First-principles data

ordered ZnSe0.5Te0.5 [#160], R3m ordering, 50% unlike pairs
functional: AK13
calculated band gap: 1.7 eV
observed: ZnSe0.5Te0.5 (alloy, F-43m): band gap = 2.3 eV

Mg2Pt4B [#65], (001) in-plane biaxial strain of -1%
functional: MS-PBEl
density of states N(E) averaged over approximately E_F ± 0.2 eV: 0.299 states/eV per atom

CaSc2FeO6 [R-3]
functional: SCAN
calculated band gap: 0.8 eV

PtPdNi2SiGe3 [#6], uniaxial strain ε = -0.8% along [001]
functional: SevenNet-l3i5 (machine-learned potential)
energy relative to the unstrained structure: 0.125 meV atom⁻¹
uniaxial normal stress (compression negative): -0.321 GPa

NiAu2 [#12]
functional: HSE06
calculated band gap: 0.0 eV

Hf4Ni4BiSb3 [Amm2]
functional: rVV10
V/N: 22 Å³ per atom

AuInSe2 [#166]
functional: PBEsol
lowest zone-center optical phonon frequency (negative if imaginary): 50.56 cm-1

Gd2Ni8AlGe [#71]
functional: PET-OMat-S (machine-learned potential)
formation energy from the elements: -0.5 eV atom⁻¹

Ca2TiSnO6 [Fm-3m]
functional: r2SCAN+rVV10
remark: doubtful
effective mass of electrons: 2.25 m0

Fe2PtNi3 [#123], (001) in-plane biaxial strain of -1.6%
functional: PBEsol
unit-cell edge length a: 2.523 Å
cell length c: 10.77 Å
calculated density: 11.69 g/cc
mean nearest-neighbour (NN) spacing: 2.487 Å
shortest bond length from Pt to its first coordination sphere: 2.523 Å
distance from platinum to the furthest atom in its first coordination sphere: 2.636 Å

ordered Si0.5Ge0.5S2 [#1]
functional: MACE-MPA-0 (machine-learned potential)
G_H: 15.47 GPa
polycrystalline Young's modulus (Hill): 37.85 GPa
highest Gamma-point phonon wavenumber of the calculated cell: 484.1 cm-1
energy relative to the I-4 ordering: 2.254 meV atom⁻¹
VRH Poisson's ratio: 0.223
polycrystalline longitudinal elastic wave velocity v_l: 4.084 km/s

VAu4 [#12], [010], [100] shear strain component = +3.6%
functional: r²SCAN
remark: doubtful: the result may have an error that comes from the set-up or the analysis
max. atomic spin moment m_s: 2.424 μ_B
observed: unstrained VAu4 (I4/m): ordered moment = 1 μB (for V, pulsed-field magnetization)

SrCuSF [P4/nmm]
functional: PBEsol
V/N: 16 Å³ per atom
observed: volume = 16.94 Å³/atom (diffraction)

C16H28N2S2Zn [#5]
functional: HSE06+D3
calculated minimum direct band gap: 3.244 eV

NaTaO3 [#65]
functional: HSE06
calculated density: 6.521 g/cc
mean nearest-neighbour (NN) spacing: 2.075 Å
unit-cell edge length a: 5.682 Å
cell length b: 11.54 Å
cell length c: 3.912 Å
average Na-site bond length (12 nearest neighbors): 2.856 Å
observed: NaTaO3 (Pnma): density = 7.127 g/cm³ (single crystal)

InB2N3 [#176], under 3 GPa
functional: r2SCAN+rVV10
V/N: 10 Å³ per atom

Cd4SnSe5 [I-4]
functional: r²SCAN
formation energy from the elements: -0.6 eV atom⁻¹

Sn3Te4 [#12], under 4.5 GPa
functional: r²SCAN
V/N: 30 Å³ per atom

Sr2CdAl7 [#115]
functional: HSE06
formation energy from the elements: -0.3 eV atom⁻¹

LiPtPd2 [P4/mmm]
functional: PBEsol
formation energy from the elements: -0.3 eV atom⁻¹

NbAlF3 [Pm-3m]
functional: r²SCAN
density of states N(E) averaged over approximately E_F ± 0.2 eV: 1.312 states/eV per atom

MgVSe2 [#12]
functional: PBEsol+SOC
max. atomic spin moment m_s: 2.409 μ_B
maximum absolute local orbital moment: 0.024 μ_B

V5MoC4 [#83]
functional: SevenNet-l3i5 (machine-learned potential)
elastic stiffness c44: 20.79 GPa
VRH Poisson's ratio: 0.391
polycrystalline longitudinal elastic wave velocity v_l: 6.548 km/s
S-wave velocity of the polycrystalline material: 2.775 km/s
Θ_D (elastic): 440.0 K

AgZn2AlSe4 [Pm]
functional: PBEsol
G_H: 20.16 GPa
polycrystalline Young's modulus (Hill): 54.40 GPa
VRH Poisson's ratio: 0.349
polycrystalline longitudinal elastic wave velocity v_l: 4.106 km/s
S-wave velocity of the polycrystalline material: 1.978 km/s
Θ_D (elastic): 231.4 K